Computed values

ordered In₀.₅Al₀.₅Bi (010) surface in Amm2, no. 38, 9.1 Å thick | DFT (PBEsol) | surface energy: 0.47 J/m²
ordered GaP₀.₄As₀.₆ (100) surface in Imm2, no. 44, 5.9 Å thick | r2SCAN meta-GGA | calculated smallest direct gap: 0.815 eV; vs expt.: bulk GaP0.4As0.6 (alloy, F-43m): band gap = 1.91 eV (300 K)
CV₂ (10-10) surface in P-3m1, no. 164, 12.4 Å thick | PET-OMat-S (machine-learned potential) | surface energy: 3.16 J/m²
Al₃CuRu in I4mm, no. 107 | DFT (PBEsol) (remark: doubtful) | density of states within about 0.4 eV of the Fermi energy: 0.296 states/eV per atom
Al₃AsPSb (010) surface in Cm, no. 8, 4.1 Å thick | r2SCAN meta-GGA | electron affinity: 3.70 eV
P₂Zn, (001) slab, ca. 14 Å thick | DFT (PBEsol) | IP: 5.07 eV
B₃GaP₄ in P-43m, no. 215 | DFT (PBEsol) | atomic volume: 13.5 Å³ per atom
Al₃Ga₂InN₆ in Cm, no. 8, Al_Ga× (site 2 of 2), 36-atom simulation cell | BLYP | calculated widest band gap in the vicinity of the Fermi level: 2.323 eV | calculated electronic gap between occupied and empty levels: 2.323 eV
Sn4Se5S3 in Cm, N substituting for S (site 1 of 3), 1 in 6 | r2SCAN meta-GGA | cell length a: 13.00 Å | b-axis lattice constant: 7.305 Å | cell parameter along the c axis: 7.750 Å | mean distance between the dopant and its 3 nearest neighbours: 2.151 Å | ΔV/V (per-atom volumes): -2.906 %
clinopyroxene GeMgO₃ (001) surface in C2/c, no. 15, 10.3 Å thick | PBE+D3(BJ) | electron affinity: 4.37 eV
FeRuV₂ (110) surface in P4/mmm, no. 123, 6.2 Å thick | DFT (PBE) (remark: doubtful) | density of states within about 0.2 eV of the Fermi energy: 1.049 states/eV per atom | near-E_F spin polarization: 7.45 % | maximum local spin moment: 1.339 Bohr magnetons
rock-salt RbH in Fm-3m, neutral Rb vacancy, 32-atom cell | PBE+D3(BJ) | calculated widest band gap in the vicinity of the Fermi level: 2.963 eV | calculated electronic gap between occupied and empty levels: 0.000 eV; vs expt.: undoped RbH (Fm-3m): optical gap = 4.91 eV (at an unstated temperature, by optical transmission)